First-principles data

HSE06 run on InCe3K4S8 in R-3m, rhombohedral finished: theoretical energy band gap = 1.62 eV
HSE06 run on ZnSrO2 in Pna2_1, orthorhombic finished: theoretical energy band gap = 3.63 eV; vs experimental value: ZnSrO2 (Pnma): band gap 3.95 eV (nanostructure, optical absorption edge)
HSE06 run on Bi2Tl2CsCl9 in P-3m1, trigonal finished: theoretical energy band gap = 3.69 eV
HSE06 run on CsPu2Cl5 in Immm finished: theoretical energy band gap = 1.07 eV
HSE06 run on BaCaPuO6 in P-31c finished: theoretical energy band gap = 2.47 eV
r2SCAN run on AmAlRa2O5 in P2_1, monoclinic finished: theoretical energy band gap = 0.67 eV
HSE06 run on ordered LaAuSn0.5Ge0.5 in P3m1, trigonal finished: theoretical energy band gap = 0.00 eV
HSE06 run on TlCoNpS3 in Cmcm (remark: HSE06's gap comes out well under the semilocal one, so its electrons may have settled in another state) finished: theoretical energy band gap = 0.00 eV
r2SCAN+U run on TcCrF6 in C2/m, monoclinic finished: theoretical energy band gap = 0.12 eV
HSE06 run on C10H6Cl2N2S2 in P-1 finished: theoretical energy band gap = 3.19 eV
HSE06 run on ZnNaHP2O7 in P-1, triclinic finished: theoretical energy band gap = 6.81 eV
HSE06 run on BaNiScSe3 in P-1 finished: theoretical energy band gap = 1.21 eV
HSE06 run on HoPm2Ce3N6 in C2/m, monoclinic (remark: 4f levels left out) finished: theoretical energy band gap = 0.00 eV
HSE06 run on RuZnSr2O6 in I4/m, tetragonal finished: theoretical energy band gap = 0.48 eV
r2SCAN+U run on MnBiLi3O6 in C2, monoclinic finished: theoretical energy band gap = 2.62 eV
HSE06 run on Cd2Cs2Po2S in C2/m, monoclinic finished: theoretical energy band gap = 1.81 eV